Simulation summary

r2SCAN predicts that KAsSiO (space group R3m) has an electron effective mass of 0.40 m_0.
PBE0@PBE gives a sheet of CaHI a conduction band minimum below the vacuum level of 1.69 eV.
Vashishta (force field) predicts that 19H-SiC (space group P3m1) (+2% isotropic strain within the (10-10) plane) has an E_strain of 11.05 meV atom⁻¹ and a half-trace of the in-plane stress tensor (compression negative) of 8.200 GPa.
r2SCAN+D4 predicts that ordered In0.75Ga0.25Se (space group Pm) (ε_[100] = -1.2%, uniaxial) has an electron effective mass of 0.12 m_0.
PBEsol+D3(BJ) gives ordered Mg0.5Zn0.5Se (space group R3m) (6 GPa) an atomic volume of 21.6 A^3/atom.
vdW-DF2 gives Bi2MnS4 (space group R-3m) a harmonic mean of the directional hole effective masses of 0.547 m_0 and a maximum local spin moment of 4.576 μ_B.
MACE-MPA-0 (machine-learned potential) gives K2PdF4 (space group I4/mmm) a lowest zone-centre optic mode frequency (negative when imaginary) of 72.83 1/cm.
GW (G0W0@PBE) gives Al2GaPAs2 (space group P3m1) (3 GPa) a computed E_gap of 1.79 eV.
PBE+D3(BJ) predicts that ordered PtS0.25Se1.25Te0.5 (space group P3m1) has a DOS near EF (about ±0.4 eV) of 0.301 states/eV per atom.
MEAM (force field) gives Al4NiCo3 (space group R3) (ε_[11-20] = -1.5%, uniaxial) an atomic volume of 12.3 A^3/atom.
r2SCAN+rVV10 gives cubic TiSrO3 (space group Pm-3m) (ε_[110] = +2%, uniaxial) an atomic volume of 12.0 A^3/atom. Measurements on unstrained TiSrO3 (Pm-3m) find a volume of 11.91 Å³/atom (diffraction).
PBEsol gives Mg4As2S (space group P3m1) (P3m1 atomic arrangement with 25% mixed pairs) an atomic volume of 26.4 A^3/atom.
PBE gives a free-standing 2D crystal of Sc2Se2Te (remark: doubtful) a conduction band minimum below the vacuum level of 4.82 eV.
PBE+D3 gives Ge2CO2 (space group I-4m2) (-3% isotropic strain within the (001) plane) an E_strain of 20.59 meV atom⁻¹ and a half-trace of the in-plane stress tensor (compression negative) of -9.061 GPa.
WC predicts that KFe2Sb2 (space group I4/mmm) (remark: doubtful: it includes the strain energy of another functional's geometry) has an enthalpy of formation of -0.06 eV per atom.
PW91 predicts that NbSiC2 (space group Pm) has a DOS near EF (about ±0.4 eV) of 0.322 states/eV per atom.
PBE gives PbTiSr2O6 (space group Fm-3m) a computed minimum direct band gap of 1.787 eV.
PBEsol gives Nb3MoO8 (space group Cmmm) a computed E_gap of 0.00 eV.
PBE gives Cr4AlCuS8 (space group F-43m) an a-axis lattice constant of 9.964 Å, a theoretical density of 3.727 g cm⁻³ and an average nearest-neighbour interatomic distance of 2.322 Å. When it is measured, a = 9.941 Å (300 K, synchrotron powder XRD).
LDA gives ordered GaSe0.5S0.5 (space group P3m1) (4.5 GPa) a harmonic mean of the directional hole effective masses of 0.248 m_0.
MACE-MPA-0+D3(BJ) (machine-learned potential) predicts that WMo3S8 (space group Imm2) has an atomic volume of 17.9 A^3/atom.
PBE gives rock-salt YbO (remark: doubtful; without LO-TO splitting) an ω_max(Γ) of 240 1/cm.
MACE-MPA-0 (machine-learned potential) gives TiBa2Te4 (space group I4/mmm) a G_VRH of 15.50 GPa, a Young's modulus (Voigt–Reuss–Hill average) of 40.69 GPa, a C11 of 60.14 GPa, a C12 of 18.59 GPa, a C13 of 24.83 GPa and a C33 of 71.47 GPa.
PBE predicts that Ag2Au5 (space group R-3m) (+0.75% isotropic strain within the (0001) plane) has an atomic volume of 18.0 A^3/atom.
MACE-MPA-0 (machine-learned potential) predicts that GaTaC2 (space group R3m) has an atomic volume of 13.4 A^3/atom.
GFN1-xTB (tight binding) predicts that Si5C3Ge2 (space group Imm2) (remark: doubtful: it relaxed to a cell whose proportions differ from the given one's by over 8%) has a DOS near EF (about ±0.2 eV) of 0.059 states/eV per atom.
r2SCAN gives cubic perovskite NbSrO3 (space group Pm-3m) a DOS near EF (about ±0.2 eV) of 0.246 states/eV per atom.
PBEsol gives Ga3B3As2Sb4 (space group Cm) an avg. NN distance at the B site (4 neighbors) of 2.274 Å.
PBE predicts that wurtzite AlP (space group P63mc) has a bulk modulus K of 83 GPa. In the lab, AlP (F-43m) shows a bulk modulus of 95 GPa.
PET-OMAD-S (machine-learned potential) predicts that MoP (space group P63/mmc) (started as P63/mmc) has an atomic volume of 14.1 A^3/atom. Experiment gives MoP (P-6m2) a volume of 14.35 Å³/atom (diffraction).
PBE+D3(BJ) predicts that PtS2 (space group P-3m1) (ε_biax = +2% in the (0001) plane, all other strains zero) has an average nearest-neighbour interatomic distance of 2.416 Å, a minimum distance from S to its nearest neighbors of 2.416 Å and a longest S bond length in the first coordination shell of 2.416 Å.
PBE predicts that Al2Sn2AgNi (space group P-6m2) has an atomic volume of 20.0 A^3/atom.